First-principles data

DFT (r2SCAN) gives the (30-1) surface of Sn2Ge (C2/m) a surface energy of 0.8 J/m2. DFT (r2SCAN) predicts that W3Mn2B4 (Imm2, orthorhombic) has a formation energy of -0.3 eV/atom. DFT (r2SCAN) gives Ba3Fe2Sc2Si2O5 (I4/mmm, tetragonal) a formation energy of -2.3 eV/atom. r2SCAN+U gives Bi2NiMnO6 (C2/c) a largest atomic moment of 2.73 μB, a magnetisation of 0.50 T and a lead of parallel spins over the best other order of 13 meV per magnetic atom. Experimentally, Bi2NiMnO6 (monoclinic rock-salt ordered double perovskite, C2) has a saturation moment per atom of 0.41 μB (ceramic, 5 K, SQUID magnetometry). DFT (r2SCAN) gives Mg2Sc2Te5 (P-1, triclinic) a formation energy of -1.2 eV/atom. r2SCAN+U gives LuMoO4 (C2/c, monoclinic) a volume of 12 Å³/atom. DFT (r2SCAN) gives EuTa2S6 (I4/mmm, tetragonal) a volume of 27 Å³/atom. r2SCAN+DMFT at 600 K with a fixed double counting, paramagnetic predicts that Ti5Te6 (C2/m, monoclinic) has a paramagnet's gap by DMFT of 0.0 eV, a largest instantaneous local moment along one axis by DMFT of 1.77 μB and a paramagnet's largest lasting local moment along one axis by DMFT of 0.74 μB. r2SCAN+rVV10 predicts that In5BiSe (P21/m) has a net magnetic moment of 0.0 μB/atom. r2SCAN+rVV10 gives CuMnOSe (Pmmn, orthorhombic) a formation energy of -1.1 eV/atom. r2SCAN+rVV10 predicts that GeSi2Se6 (C2/c, monoclinic) has a computed band gap of 1.9 eV. DFT (r2SCAN) gives Zn3In2O4 (R3m, rhombohedral) a density of 6.32 g/cm³, an energy above competing phases of 20 meV/atom, a cohesive energy of 3.70 eV/atom and a states at Fermi level of 0.07 per eV per atom. the learned potential PET-MAD, at its own relaxed structure and not DFT's predicts that Cu2RuTe3 (Cm, monoclinic) has a volume in a learned potential, at its own relaxed structure of 20.75 Å³ per atom, a formation energy in a learned potential, at its own relaxed structures of -0.180 eV per atom and an energy above rivals in a learned potential, at its own relaxed structures of 53 meV per atom. r2SCAN+rVV10 predicts that Sc3InSe4 (C2/m, monoclinic) (ISPIN = 1) has a density of 5.07 g/cm³, a cohesive energy of 4.98 eV/atom and a states at Fermi level of 0.342 per eV per atom. DFT (PBEsol) gives V6CSb2Te2 (R-3m, rhombohedral) a density of 7.46 g/cm³, an energy above competing phases of 138 meV/atom and a states at Fermi level of 0.72 per eV per atom. r2SCAN+rVV10 predicts that TiTeF8 (P2_1/c, monoclinic) has a volume of 14 Å³/atom. DFT (r2SCAN) gives AgGeF3 (Pnma) a computed least direct gap of 3.99 eV. DFT (r2SCAN) predicts that Cr5B4 (Immm, orthorhombic) has a largest atomic moment of 1.74 μB, a magnetisation of 0.06 T and a size of the spin polarisation at Fermi level of 13 %. DFT (r2SCAN) predicts that PrCoCH (P4_2/mmc, tetragonal) (remark: 4f moments left out) has a largest atomic moment of 0.96 μB, a magnetisation of 0.00 T, a size of the spin polarisation at Fermi level of 0.00 % and a lead of parallel spins over the best other order of -31 meV per magnetic atom. r2SCAN+rVV10 gives Ru2Pd3Sb5 (P21/m) a density of 9.74 g/cm³, an energy above competing phases of 35 meV/atom, a cohesive energy of 4.40 eV/atom and a states at Fermi level of 0.46 per eV per atom. r2SCAN+U+rVV10 predicts that CoSbPO6 (P312, trigonal) has a volume of 10 Å³/atom. DFT (r2SCAN) gives Ba3MgTe4 (P-421c) a net magnetic moment of 0.0 μB/atom. r2SCAN+rVV10 gives KCrSe2 (Fd-3m, cubic) a formation energy of -1.1 eV/atom. DFT (r2SCAN) gives Cs6MgTl6Sn6 (R-3, rhombohedral) a density of 5.78 g/cm³, an energy above competing phases of 25 meV/atom and a cohesive energy of 2.24 eV/atom. DFT (r2SCAN) predicts that La2PtO5 (C2/c, monoclinic) has a net magnetic moment of 0.0 μB/atom. the RPA on the bulk modulus (on r2SCAN's orbitals) predicts that Th5Pt4Cd (P4/m, tetragonal) has a bulk modulus by the RPA of 131 GPa. r2SCAN+rVV10 predicts that MgZnBeS3 (Pmn2_1, orthorhombic) has a net magnetic moment of 0.0 μB/atom. DFT (r2SCAN) predicts that LiTiO2 (Fd-3m, cubic) has a density of 4.00 g/cm³, an energy above competing phases of 38 meV/atom, a cohesive energy of 5.82 eV/atom and a states at Fermi level of 0.42 per eV per atom. As measured, LiTiO2 (Fm-3m) has a density of 3.8 g/cm³ (powder, cubic, disordered Li and Ti). DFT (r2SCAN) predicts that Cu3VO6 (C2/m, monoclinic) has a computed band gap of 0.1 eV. DFT (r2SCAN) predicts that Pd2HfO5 (P-1, triclinic) has a computed least direct gap of 0.14 eV. DFT (r2SCAN) predicts that W3Co2Al (P2, monoclinic) (remark: the magnetic order is undecided) has a net magnetic moment of 0.4 μB/atom. r2SCAN+DMFT at 600 K with a fixed double counting gives Zr2Co2In (P4/mbm, tetragonal) (double counting: fixed, bands: r2scan, kelvin: 600) a magnetic ions' share of the states at the poorer edge of the gap by DMFT, taken as 0 if there is no gap or a wide band sets it of 0.00 %.